Simulation summary

BaCaSb (P4/nmm)
functional: DFT-PBEsol
volume: 36 Å³ per atom

trigonal ordered InP$_{0.75}$As$_{0.25}$ (P3m1), ε_[0001] = +1.6%, uniaxial
functional: PET-MAD-S 1.6 (machine-learned potential)
energy relative to the unstrained cell: 2.195 meV/atom
uniaxial stress, positive in tension: 1.697 GPa

rhombohedral Hf$_{2}$CSn (R3m)
functional: DFT-PBEsol
density of states within about 0.2 eV of the Fermi level: 0.358 states/eV per atom
mean Fermi velocity: 6.081 10⁵ m/s
Drude plasma energy (mean over directions): 5.092 eV
Drude plasma energy (in the basal plane): 5.790 eV
Drude plasma energy (along c): 3.274 eV
resistivity times mean free path, ρλ (mean over directions): 14.01 10⁻¹⁶ Ω m²

tetragonal Al$_{3}$Rh$_{2}$Ir (P4/mmm)
functional: AM05+SOC
formation energy: -1.0 eV per atom

ordered Cs0.25Rb0.5K0.25H (P4/mmm, #123)
functional: DFT-HSE06
remark: without LO-TO splitting
highest zone-center phonon frequency: 626 cm⁻¹

hexagonal InNiY (P-62m)
functional: OFR2
volume: 20 Å³ per atom

cubic GaZnZr (F-43m), using the ZrCuGa cell parameters
functional: DFT-HSE06
density of states within about 0.2 eV of the Fermi level: 0.388 states/eV per atom
mean Fermi velocity: 6.569 10⁵ m/s

CdAgBi (P63mc), on the lattice of SrAgBi
functional: PBEsol+SOC
density of states within about 0.2 eV of the Fermi level: 0.283 states/eV per atom

tetragonal PtLa$_{2}$CaSr (P4/mmm)
functional: DFT-PBEsol
volume: 38 Å³ per atom

HfV3Ga2N2 (P3m1)
functional: DFT-PBEsol
remark: without LO-TO splitting
highest zone-center phonon frequency: 620 cm⁻¹

monoclinic AlGaSSe$_{2}$ (Cc)
functional: DFT-HSE06
remark: without LO-TO splitting
highest zone-center phonon frequency: 483 cm⁻¹

cubic GaCo$_{2}$Ti (Fm-3m), biaxially strained by +3% in the (001) plane
functional: DFT-r2SCAN
volume: 13 Å³ per atom
experimental value: unstrained GaCo2Ti (Fm-3m): volume 12.47 Å³/atom (diffraction)

monoclinic Ga$_{2}$AuCu$_{3}$Ca$_{4}$ (Cm), biaxially strained by -1% in the (001) plane
functional: PET-MAD-S 1.6 (machine-learned potential)
lowest optical phonon at the zone centre (negative if imaginary): 61.48 cm⁻¹

trigonal ordered PbSi$_{0.25}$Ge$_{0.75}$ (P3m1)
functional: DFT-HSE06
volume: 31 Å³ per atom

monoclinic Ag$_{2}$B$_{2}$S$_{3}$Se (C2)
functional: DFT-HSE06
mean distance from S to its 2 nearest neighbours: 1.937 Å

tetragonal WMnSr$_{2}$O$_{6}$ (I4/m)
functional: DFT-r2SCAN
remark: not the ground state
volume: 13 Å³ per atom
experimental value: WMnSr2O6 (P21/c): volume 12.92 Å³/atom (diffraction)

triclinic W$_{8}$TiTa (P-1)
functional: DFT (LDA)
remark: doubtful: it includes the strain energy of another functional's geometry
formation energy: -0.1 eV per atom

tetragonal Ni$_{2}$Zr$_{2}$GeSi (P4mm), using the Nb$_{2}$Ni$_{2}$GeSi cell parameters
functional: DFT-HSE06
theoretical band gap: 0.0 eV

CsKMg2As2 (P4mm), on the lattice of CsKMg2P2
functional: ωB97X
theoretical smallest direct gap: 6.065 eV

tetragonal Al$_{5}$CoNbTi (P4/mmm)
functional: DFT-HSE06
density of states within about 0.2 eV of the Fermi level: 0.384 states/eV per atom

trigonal CuAg$_{2}$Pt$_{3}$ (P-3m1), ε_[11-20] = +1%, uniaxial
functional: EAM (force field)
volume: 15 Å³ per atom

C49 TiSi2 (Cmcm)
functional: PET-OMAD-S (machine-learned potential)
volume: 14 Å³ per atom
experimental value: TiSi2 (Fddd): volume 14.14 Å³/atom (diffraction)

trigonal VNbS$_{3}$Te (P3m1)
functional: rVV10
volume: 21 Å³ per atom

A15 IrNb$_{3}$, biaxially strained by +1% in the (001) plane
functional: DFT-PBEsol
density of states within about 0.2 eV of the Fermi level: 0.689 states/eV per atom
energy relative to the unstrained cell: 5.165 meV/atom
mean in-plane stress, positive in tension: 4.890 GPa